First-principles data

crystal  space group  system  theory  remark  calculated band gap [eV]  experiment
Mg2GeSe4  Pnma  -  r2SCANh  -  2.49  band gap 2.02 eV (orthorhombic, single crystal)
rock-salt YbS  Fm-3m  -  PBE  -  0.00  optical gap 1.1 eV (optical absorption)
alpha-MnMoO4  -  -  HSEsol  -  3.54  -
Ba4Ge3S9Cl2  P63  -  HSEsol  -  3.79  band gap 2.91 eV (hexagonal)
Bi12TiO20  I23  on the r2SCAN structure  B3LYP  -  3.97  optical gap 2.9 eV (sillenite, approximate absorption edge)
weissbergite (TlSbS2)  P-1  on the r2SCAN+rVV10 structure  HSE06  -  1.88  band gap 1.42 eV (thermal gap, conductivity vs temperature)
beta-MgMoO4  C2/m  -  r2SCAN0  -  6.46  band gap 4.97 eV (single crystal, optical absorption edge)
Rb4Ge(P2Se6)2  Pca21  on the r2SCAN+rVV10 structure  r2SCANh  -  2.25  Rb4Ge(P2Se6)2 (orthorhombic): band gap 2.0 eV
lime (CaO)  -  -  BEEF-vdW  -  3.84  band gap 6.9 eV (direct, optical)
Cu2MgSiS4  Pmn21  -  HSE06+D3  -  3.25  band gap 3.2 eV (powder, UV/Vis/NIR diffuse reflectance)
ThSi2-type BaGe2  -  -  r2SCANh  -  0.00  BaGe2 (orthorhombic, Pnma): band gap 1.0 eV
triclinic Tl4Nb2S11  P-1  -  r2SCAN0  -  2.87  -
cubic GaMo4S8  F-43m  -  HSE06  -  0.99  -
trigonal Na2SO3  P-3  -  rev-vdW-DF2  -  4.88  -
tetragonal PdSe  P4_2/mbc  on the r2SCAN structure  HSE06  -  0.92  PdSe (B34, P42/m): band gap 0.2 eV (polycrystal, thermal gap, n-type)
Ho-211 (BaHo2CuO5)  -  -  r2SCAN  4f levels left out  1.59  -